Calculated properties

| crystal | space group | case | theory | remark | result | experiment |
|---|---|---|---|---|---|---|
| Ge₃Si₅ | #160 | - | GFN1-xTB (tight binding) | without LO-TO splitting | top zone-centre optical mode 440 cm-1 | - |
| Cu₄Si₂Te₅S | #8 | - | HSE06 hybrid DFT | - | density of states N(E) averaged over approximately EF ± 0.4 eV 0.118 states/eV per atom; energy relative to the composition-weighted average of Cu₂SiS₃ and Cu₂SiTe₃ in their Imm2 forms 54.12 meV atom⁻¹ | - |
| tantalum niobium titanium carbide TaNbTi₂C₃ | #160 | - | PET-MAD-S 1.6 (machine-learned potential) | - | E_form -0.83 eV atom⁻¹ | - |
| kesterite-type copper zinc tin sulphide | - | +2% uniaxial strain along [001] | HSE12s | - | calculated energy band gap 1.75 eV | - |
| intermetallic TaNbCuAl₃ | #160 | -2% uniaxial strain along [1-100] | HSE06 hybrid DFT | - | calculated energy band gap 0.00 eV | - |
| Ag₂BaSiS₄ | #121 | - | optB88-vdW | - | V/N 23.6 A^3/atom | - |
| Zn₄S₃Te | #160 | -1.5% uniaxial strain along [0001] | GGA-PBEsol | - | V/N 21.1 A^3/atom | - |
| intermetallic MgTiGa₂ | #123 | - | MACE-MPA-0 (machine-learned potential) | - | incompressibility 87 GPa | - |
| MgCd₂S₂Te | #119 | - | GGA-PBEsol | without LO-TO splitting | top zone-centre optical mode 334 cm-1 | - |
| intermetallic LaAuAl | #44 | on the lattice of LaZnAl | optB88-vdW | - | density of states N(E) averaged over approximately EF ± 0.4 eV 0.644 states/eV per atom | - |
| zinc-blende gallium monophosphide | #216 | - | r2SCAN meta-GGA | - | V/N 20.3 A^3/atom | volume 20.24 Å³/atom (diffraction) |
| CrCu3Te3Se | R3m | - | MACE-MPA-0 (machine-learned potential) | - | incompressibility 24 GPa | - |